Computed values

vdW-DF3-opt2 run on B2 TiOs finished: E_form = -0.72 eV per atom
RPBE run on PbSiO₃ (No. 13) finished: E_form = -2.04 eV per atom [experiment: formation enthalpy -273.83 kcal/mol (alamosite)]
r²SCAN0 run on PdH (Fm-3m) finished: E_form = -0.14 eV per atom
LDA run on δ-AuSn finished: E_form = -0.20 eV per atom [experiment: formation enthalpy -30.5 kJ/mol (at 273 K, by metal solution calorimetry)]
HSE06 run on MoBr₃ (No. 59) finished: E_form = -0.84 eV per atom [experiment: MoBr3 (phase not stated): formation enthalpy -284 kJ/mol (298 K)]
PET-OMat (a learned potential that was trained on PBE), at its own relaxed structure and not DFT's run on Pd₂ZrGa (No. 225) finished: E_form = -0.72 eV per atom
r²SCAN+rVV10, corrected for spin-orbit coupling run on AuGa₂ (No. 225) finished: E_form = -0.24 eV per atom
revPBE run on Mn₃Ta₂O₈ (No. 88) finished: E_form = -2.07 eV per atom
PBE run on Na2CdGe2Se6 (Cc) finished: E_form = -0.61 eV per atom
MS2 run on Li₂In₂SiS₆ (No. 9) finished: E_form = -0.94 eV per atom
vdW-DF-cx run on orthorhombic perovskite SrHfO₃ (No. 62) finished: E_form = -3.51 eV per atom [experiment: formation enthalpy -426.26 kcal/mol (298 K)]
B3LYP run on IrAs₃ (No. 204) finished: E_form = -0.47 eV per atom
B3LYP run on CsCl-type ScAu finished: E_form = -0.90 eV per atom [experiment: formation enthalpy -152 kJ/mol]
rev-vdW-DF2 run on Cu2CoSnS4 (I-42m) finished: E_form = -0.36 eV per atom
BEEF-vdW run on rutile TiO₂ finished: E_form = -3.02 eV per atom [experiment: formation enthalpy -943.9 kJ/mol (298 K, CODATA review of thermochemical data)]
HSE06 run on LiAlSi2O6 (C2/c) finished: E_form = -2.90 eV per atom [experiment: formation enthalpy -3055 kJ/mol, or -3.166 eV/atom (α-spodumene)]